crystal & space group & experimental value & theory & calculated Eg (direct) [eV] \\
\hline
tantalum pentoxide & Cmmm & Ta2O5 (Amm2): band gap = 4.0 eV (powder, diffuse reflectance) & revPBE & 2.853 \\